PET-OMat-S (machine-learned potential) run on rock-salt strontium oxide in Fm-3m, no. 225 finished: volume = 17.6 Å³ per atom [experimental value: volume 17.01 Å³/atom (diffraction)]
PET-MAD-S 1.6 (machine-learned potential) run on calcite-type scandium borate finished: volume = 10.0 Å³ per atom [experimental value: volume 9.93 Å³/atom (diffraction)]
DFT (LDA) run on half-Heusler LiAlSi, at p = 2.5 GPa finished: volume = 16.0 Å³ per atom [experimental value: LiAlSi (F-43m) at ambient pressure: volume 17.38 Å³/atom (diffraction)]
DFT (LDA) run on NbIr in Pmma, no. 51 finished: volume = 15.3 Å³ per atom [experimental value: NbIr (P4/mmm): volume 15.67 Å³/atom (diffraction)]
DFT-PBEsol run on NaNbN₂ in R-3m, no. 166 finished: volume = 11.8 Å³ per atom
DFT-PBEsol run on wurtzite ZnS in P63mc, -3% biaxial strain in the (0001) plane finished: volume = 18.4 Å³ per atom [experimental value: unstrained ZnS (P63mc): volume 19.81 Å³/atom (diffraction)]
MACE-MPA-0 (machine-learned potential) run on shandite Ni₃Sn₂S₂, +2.4% [0001] uniaxial strain finished: volume = 16.6 Å³ per atom [experimental value: unstrained Ni3Sn2S2 (R-3m): volume 16.19 Å³/atom (diffraction)]
PET-OMAD-S (machine-learned potential) run on wurtzite HgSe in P63mc finished: volume = 28.8 Å³ per atom [experimental value: HgSe (F-43m): volume 28.15 Å³/atom (diffraction)]
SevenNet-0 (machine-learned potential) run on Hf₂CP in R3m, no. 160 finished: volume = 19.3 Å³ per atom
DFT (r2SCAN) run on LiNCO in R3m, no. 160 finished: volume = 10.6 Å³ per atom
PET-OMAD-S (machine-learned potential) run on zinc-blende boron phosphide finished: volume = 11.5 Å³ per atom [experimental value: volume 11.68 Å³/atom (diffraction)]
DFT-PBE run on rock-salt zirconium carbide finished: volume = 13.0 Å³ per atom [experimental value: volume 12.98 Å³/atom (298 K, diffraction)]